Simulation summary

Formula, Space group, System, Theory, Result, experiment
K3SbS4, I-43m, temperature: 300, "PET-MAD, anharmonic (SCPH), on a structure that the potential relaxed and DFT didn't", "static frequency of the softest supercell mode at 300 K from SCPH with an MLIP -20 cm-1; SCPH static frequency of the lowest cell-doubling phonon at 300 K with an MLIP -20 cm-1; static frequency of the lowest Γ-point optical phonon, if polar, at 300 K from SCPH with a machine-learned potential 59 cm-1; anharmonicity measure σ^A at 300 K (SCPH, MLIP) 0.30; SCPH stabilisation temperature with a machine-learned force field 1060 K", -
PtRh₂O₄, "P2/m, No. 10", -, r2SCAN+rVV10, ΔE_f -0.8 eV per atom, -
Mn₂Ni₅Pd, "I4/mmm, No. 139", transition: Curie, "PBE linear response, mean field", MFA Curie temperature from linear-response J_ij 880 K, -
Mn₂OS, "P-4m2, No. 115", -, DFT (PBE), site magnetic moment (max.) 3.45 μ_B; magnetization 0.00 T; energetic preference for ferromagnetism over the lowest-lying alternative ordering -452 meV per magnetic atom, -
InAs, P63/mmc, -, DFT (PBE), average volume per atom 24 A^3/atom, InAs (F-43m): volume = 27.79 Å³/atom (diffraction)
NH4I, P-43m, -, HSE06 hybrid DFT, calculated band gap 4.4 eV, -
YCrAs2, R-3m, -, DFT (PBE), calculated density 6.00 g/cm^3; energy relative to competing phases 106 meV per atom; atomisation energy per atom 4.34 eV per atom; density of states at the Fermi level 0.18 per eV per atom, -
KLi₂AlF₆, "C2/m, No. 12", -, r2SCAN meta-GGA, magnetization M 0.0 μB per atom, -
iron diantimonide, "Pnnm, No. 58", -, r2SCAN meta-GGA, calculated density 7.87 g/cm^3; energy relative to competing phases 74 meV per atom; atomisation energy per atom 3.18 eV per atom; density of states at the Fermi level 0.17 per eV per atom, "density = 8.154 g/cm³ (loellingite, 298 K)"
LiMgVF₇, "C2, No. 5", -, PBE+U, average volume per atom 12 A^3/atom, -
ordered MgSe₀.₅S₀.₅, "I-42d, No. 122", -, DFT (PBE), average volume per atom 25 A^3/atom, -
Li2S3, Cmcm, -, r2SCAN+rVV10, average volume per atom 21 A^3/atom, -